Formula; Symmetry; System; lab value; Functional; Remark; Highest zone-center phonon [cm-1]
MgO; Fm-3m; +1.5% biaxial strain in the (111) plane; unstrained MgO (rocksalt, Fm-3m): highest zone-centre phonon = 401 cm⁻¹ (powder, IR absorption); DFT (PBE); without LO-TO splitting; 343